Computed values

PBE run on Ti3VO8 (titanium vanadium oxide) (Cm, #8), -1.5% biaxial strain in the (001) plane finished: largest spin moment on one atom = 0.875 μB, energy relative to the unstrained cell = 5.425 meV/atom, mean in-plane stress, positive in tension = -4.487 GPa
PET-MAD-S 1.6+D3(BJ) (machine-learned potential) run on Al4TeSe2S (P3m1), +2.25% shear strain between [1-100] and [11-20] finished: energy relative to the unstrained cell = 1.217 meV/atom, shear stress = 0.721 GPa
MACE-MPA-0 (machine-learned potential) run on HgMg3S2Se2 (P3m1), -1% biaxial strain in the (11-20) plane finished: energy relative to the unstrained cell = 1.165 meV/atom, mean in-plane stress, positive in tension = -0.707 GPa
PBE+U run on MgCr3Ni4O12 (magnesium chromium nickel oxide) (Im-3, #204) finished: volume = 9.8 Å³/atom
PBEsol run on beta-gallium(III) oxide (C2/m, #12), +3% biaxial strain in the (001) plane finished: lattice constant a = 12.64 Å, lattice constant b = 3.141 Å, lattice constant c = 5.726 Å, density = 5.649 g/cm³, mean distance to the nearest neighbour = 1.882 Å, shortest distance from Ga to its first shell of neighbours = 1.844 Å [experiment: Ga2O3 (C2/m): a = 12.226, b = 3.039, c = 5.808 Å (295 K, powder X-ray diffraction, on the paper's own axes); unstrained Ga2O3 (beta, C2/m): density = 5.88 g/cm³]
B3LYP run on Hf2ZrSiSe8 (Amm2, #38) finished: calculated smallest direct gap = 0.974 eV
vdW-DF-cx run on Sc3GaO6 (R32), R32 order with 50% unlike pairs (remark: doubtful: it includes the strain energy of another functional's geometry) finished: formation energy = -3.33 eV/atom
revPBE run on ZrGe2SiO8 (Cmmm), -1.6% biaxial strain in the (001) plane finished: volume = 10.2 Å³/atom
PBE run on InGaP2 (indium gallium phosphide) (R-3m, #166) finished: calculated band gap = 0.00 eV [experiment: Ga0.5In0.5P (alloy, F-43m): band gap = 1.85 eV (direct)]
PET-OMat-S (machine-learned potential) run on InScZnO4 (R3m), -0.8% biaxial strain in the (11-20) plane finished: volume = 13.0 Å³/atom
PBEsol run on GaAlC (gallium aluminum carbide) (F-43m, #216) finished: density of states at the Fermi level = 0.302 states/eV per atom, mean Fermi velocity = 10.12 10⁵ m/s
LDA run on Ge2Bi2Te5 (R3m, #160), +2.25% biaxial strain in the (0001) plane finished: volume = 31.0 Å³/atom
rigid-ion Morse (force field) run on normal spinel magnesium aluminum oxide finished: shear modulus (Hill average) = 80.00 GPa, Young's modulus (Hill average) = 213.0 GPa, energy relative to the Imma structure = 16.61 meV/atom [experiment: shear modulus = 108.5 GPa (cubic), Young's modulus = 275 GPa (spinel)]
PBEsol run on Ni-Ag-Cu compound NiAgCu2 (P2, #3) finished: formation energy = 0.14 eV/atom
SevenNet-l3i5 (machine-learned potential) run on LaMnRuSi2 (I-4m2) finished: volume = 17.6 Å³/atom
PBEsol run on AuCu4 (R-3m) finished: volume = 12.8 Å³/atom